First-principles data

DFT (r2SCAN) gives RuNi8 (I4/mmm, No. 139) a cell volume per atom of 11.0 Å3/atom.

DFT-PBEsol gives ordered Mg0.75Zn0.25WN2 (C2/m, No. 12) a cell volume per atom of 9.7 Å3/atom.

DFT-PBEsol predicts that Ca2Rh (I4/mcm, No. 140) has a cell volume per atom of 24.7 Å3/atom.

DFT (LDA) gives K2AgAuSe2 (Amm2, No. 38) a cell volume per atom of 25.4 Å3/atom.

MACE-MPA-0 (machine-learned potential) predicts that Ti2Mn2VFeAl2 (P-4m2, No. 115) has a cell volume per atom of 13.4 Å3/atom.

DFT-PBEsol predicts that ordered ZnSn0.5Si0.5N2 (Pmn2_1, No. 31) has a cell volume per atom of 11.7 Å3/atom.

PET-MAD-S 1.6 (machine-learned potential) gives WRh5 (Amm2, No. 38) a cell volume per atom of 14.0 Å3/atom.

hybrid DFT (HSE06) gives Nb4CoRu3Al2 (C2, No. 5) a cell volume per atom of 15.6 Å3/atom.

DFT-PBEsol predicts that triclinic ruthenium tetraphosphide has a cell volume per atom of 15.3 Å3/atom. In the lab, it shows a volume of 15.44 Å³/atom (diffraction).

DFT (r2SCAN) predicts that KNOF2 (Pnma, No. 62) has a cell volume per atom of 15.5 Å3/atom.

optPBE-vdW gives Hf2AgPdCu2 (I4/mmm, No. 139) a cell volume per atom of 16.7 Å3/atom.

MACE-MPA-0+D3(BJ) (machine-learned potential) gives ordered AlTeCl0.5I0.5 (P1, No. 1) a cell volume per atom of 33.3 Å3/atom.

MACE-MPA-0 (machine-learned potential) predicts that LaCu3Ni2 (P6/mmm, No. 191) has a cell volume per atom of 15.3 Å3/atom.

PET-OMAD-S (machine-learned potential) predicts that CaCuZnAl (R3m, No. 160) has a cell volume per atom of 19.6 Å3/atom.

DFT-PBEsol predicts that Cs2PtF4Br2 (I4/mmm, No. 139) has a cell volume per atom of 23.5 Å3/atom.

DFT-PBEsol predicts that Sc3CuAl2 (P4/mmm) has a cell volume per atom of 18.1 Å3/atom.

DFT-PBEsol predicts that Bi5As3Se12 (Pm, No. 6) (remark: doubtful: it relaxed to a cell whose proportions differ from the given one's by over 8%) has a cell volume per atom of 26.4 Å3/atom.

DFT (r2SCAN) gives La3IrPt (C2/m) a cell volume per atom of 31.1 Å3/atom.

SevenNet-0 (machine-learned potential) predicts that Cs2PdS2 (Immm, No. 71) has a cell volume per atom of 30.4 Å3/atom.

MACE-MPA-0 (machine-learned potential) predicts that YCo2In (Pmma) has a cell volume per atom of 18.0 Å3/atom.

SevenNet-l3i5 (machine-learned potential) predicts that PdIn (Pm-3m, No. 221) has a cell volume per atom of 18.1 Å3/atom.

DFT-PBEsol predicts that CaY2Ag6 (P6/mmm, No. 191) has a cell volume per atom of 21.4 Å3/atom.

DFT (r2SCAN) gives Sr2Ni2Pd4Sn (C2, No. 5) a cell volume per atom of 19.1 Å3/atom.

PET-MAD-S 1.6 (machine-learned potential) gives Pb7Sn2 (P-31m, No. 162) a cell volume per atom of 30.6 Å3/atom.